CdSb2 (P-3m1) by LDA → density of states within about 0.2 eV of the Fermi energy 0.419 states/eV per atom, mean magnitude of the group velocity on the Fermi surface 8.368 10⁵ m/s
B19 TiAu (Pmma), +0.75% uniaxial strain along [010] by TASK → density of states within about 0.2 eV of the Fermi energy 0.674 states/eV per atom, mean magnitude of the group velocity on the Fermi surface 4.434 10⁵ m/s, spin polarisation near the Fermi level 1.91 %, highest spin magnetic moment among all atomic sites 1.177 μB [observed: unstrained TiAu (orthorhombic Pmma): ordered moment 0.15 μB (for Ti, neutron diffraction)]
CrTiCl5 (Immm) by PBEsol → density of states within about 0.2 eV of the Fermi energy 0.498 states/eV per atom, spin polarisation near the Fermi level 94.86 %, highest spin magnetic moment among all atomic sites 3.612 μB
PdNi2Si2 (I4/mmm) by LDA → density of states within about 0.2 eV of the Fermi energy 0.603 states/eV per atom
TbNiC2 (Amm2) by PBEsol → density of states within about 0.2 eV of the Fermi energy 2.017 states/eV per atom, mean magnitude of the group velocity on the Fermi surface 0.703 10⁵ m/s, spin polarisation near the Fermi level -85.10 %, highest spin magnetic moment among all atomic sites 5.838 μB
AlMo5 (Cmmm), (010) in-plane biaxial strain of +1.5% by vdW-DF-cx → density of states within about 0.2 eV of the Fermi energy 0.831 states/eV per atom
Mg6BiSbN (F-43m), (001) in-plane biaxial strain of +3% by PBEsol → density of states within about 0.2 eV of the Fermi energy 0.340 states/eV per atom, elastic strain energy 3.780 meV atom⁻¹, average in-plane stress (tensile positive) 1.210 GPa
CeIrCoSi2 (I-4m2) by SCAN → density of states within about 0.2 eV of the Fermi energy 1.008 states/eV per atom
L12 Pt3Ga (Pm-3m), +2.25% shear strain between [110] and [001] by r2SCAN → density of states within about 0.2 eV of the Fermi energy 0.635 states/eV per atom, mean magnitude of the group velocity on the Fermi surface 3.648 10⁵ m/s, elastic strain energy 2.480 meV atom⁻¹, shearing stress 2.331 GPa
ordered Ta0.5Nb0.5C (P-6m2), pressure: 10 GPa by MS0 → density of states within about 0.2 eV of the Fermi energy 0.367 states/eV per atom, mean magnitude of the group velocity on the Fermi surface 4.731 10⁵ m/s
Mn3NiSi4 (R3) by r2SCAN → density of states within about 0.2 eV of the Fermi energy 0.500 states/eV per atom, spin polarisation near the Fermi level -72.85 %, highest spin magnetic moment among all atomic sites 1.783 μB
BaIrRh2In4 (R-3m), (11-20) in-plane biaxial strain of +1.5% by HSE06 → density of states within about 0.2 eV of the Fermi energy 0.418 states/eV per atom, elastic strain energy 3.989 meV atom⁻¹, average in-plane stress (tensile positive) 1.809 GPa
V4TaIr5 (P4/mmm), in the unit cell of V4CrIr5 by TM → density of states within about 0.2 eV of the Fermi energy 0.984 states/eV per atom
RuMo3 (P21/m), at 6 GPa by SCAN → density of states within about 0.2 eV of the Fermi energy 0.814 states/eV per atom
Li4IrAuIn2 (P-6m2) by PBEsol (remark: doubtful) → density of states within about 0.2 eV of the Fermi energy 0.397 states/eV per atom
Ni2PdIn2 (P3m1) by r²SCAN-L → density of states within about 0.2 eV of the Fermi energy 0.559 states/eV per atom
Nb2TaAl (P4/mmm) by WC → density of states within about 0.2 eV of the Fermi energy 0.651 states/eV per atom, mean magnitude of the group velocity on the Fermi surface 3.468 10⁵ m/s, G_VRH 67.79 GPa, polycrystalline Young's modulus (Hill) 179.8 GPa, C11 245.4 GPa, C12 151.7 GPa
PtPdSi (P4/nmm) by PBEsol → density of states within about 0.2 eV of the Fermi energy 0.189 states/eV per atom, energy relative to the Pnma phase 92.71 meV atom⁻¹
ordered Al0.5Ga0.5 (R-3m) by LDA → density of states within about 0.2 eV of the Fermi energy 0.396 states/eV per atom, mean magnitude of the group velocity on the Fermi surface 14.12 10⁵ m/s
MnP-type molybdenum monoarsenide, +2% equibiaxial strain in (001), other strain components zero by PBEsol → density of states within about 0.2 eV of the Fermi energy 0.628 states/eV per atom, elastic strain energy 15.06 meV atom⁻¹, average in-plane stress (tensile positive) 7.084 GPa
BaAg2As2 (I4/mmm), uniaxially strained by +1.6% along [001] by r2SCAN → density of states within about 0.2 eV of the Fermi energy 0.357 states/eV per atom, elastic strain energy 0.960 meV atom⁻¹, tension-positive uniaxial stress 0.798 GPa
ScMnC2 (P4/nmm) by HSE06 → density of states within about 0.2 eV of the Fermi energy 0.299 states/eV per atom, spin polarisation near the Fermi level -27.01 %, highest spin magnetic moment among all atomic sites 3.388 μB
GdTiO3 (P6_3/mmc) by r2SCAN → density of states within about 0.2 eV of the Fermi energy 0.528 states/eV per atom, spin polarisation near the Fermi level 42.77 %, highest spin magnetic moment among all atomic sites 6.738 μB
Ru2Al3 (I4/mmm), -1.5% uniaxial strain along [100] by r2SCAN (remark: doubtful: the average over energy may be far from the value at the Fermi level itself, and can even change the other way) → density of states within about 0.2 eV of the Fermi energy 0.238 states/eV per atom